Calculated properties

With r²SCAN, we obtain for ThFe$_{3}$Al$_{2}$ in P6/mmm a largest atomic magnetic moment of 2.60 μB, a saturation magnetisation μ_0M_s of 0.00 T, a Fermi-level spin polarization magnitude of 0.00 % and an energy advantage of parallel spin alignment over the best alternative arrangement of -75 meV per magnetic atom.
Calculations on CrNi15Si24 in P3m1 with r²SCAN yield a largest atomic magnetic moment of 2.06 μB, a saturation magnetisation μ_0M_s of 0.00 T, a Fermi-level spin polarization magnitude of 0.00 % and an energy advantage of parallel spin alignment over the best alternative arrangement of -33 meV per magnetic atom.
With r²SCAN, we obtain for Mn$_{2}$Fe$_{3}$Al$_{4}$ in I4/mmm a largest atomic magnetic moment of 3.06 μB, a saturation magnetisation μ_0M_s of 0.17 T, a Fermi-level spin polarization magnitude of 14 % and an energy advantage of parallel spin alignment over the best alternative arrangement of -34 meV per magnetic atom.
Calculations on chromium(II,III) fluoride (Cr$_{2}$F$_{5}$) in C2/c with r2SCAN+U yield a largest atomic magnetic moment of 3.06 μB, a saturation magnetisation μ_0M_s of 0.00 T and an energy advantage of parallel spin alignment over the best alternative arrangement of -9 meV per magnetic atom. In experiments on it, the ordered moment is 2.66 μB (for Cr, 2 K, neutron powder diffraction).
Calculations on CaMn$_{4}$Si$_{5}$O$_{15}$ in P$\bar{1}$ with r2SCAN+U yield a largest atomic magnetic moment of 4.25 μB, a saturation magnetisation μ_0M_s of 0.00 T and an energy advantage of parallel spin alignment over the best alternative arrangement of -4 meV per magnetic atom.
With r²SCAN, we obtain for CeIn3 in Pm-3m a largest atomic magnetic moment of 0.96 μB, a saturation magnetisation μ_0M_s of 0.00 T, a Fermi-level spin polarization magnitude of 0.00 % and an energy advantage of parallel spin alignment over the best alternative arrangement of -10 meV per magnetic atom. Experiment gives it an ordered moment of 0.5 μB (cubic AuCu3 type, for Ce, neutron diffraction).
With r2SCAN+U, we obtain for Y$_{7}$ScCr$_{8}$Te$_{8}$O$_{48}$ in P$\bar{1}$ a largest atomic magnetic moment of 2.42 μB, a saturation magnetisation μ_0M_s of 0.00 T and an energy advantage of parallel spin alignment over the best alternative arrangement of -6 meV per magnetic atom.
Calculations on MoBe$_{8}$Sn$_{4}$Si$_{3}$P$_{16}$ in I$\bar{4}$ with r²SCAN (remark: the magnetic order is undecided) yield a largest atomic magnetic moment of 1.15 μB, a saturation magnetisation μ_0M_s of 0.04 T and an energy advantage of parallel spin alignment over the best alternative arrangement of -1 meV per magnetic atom.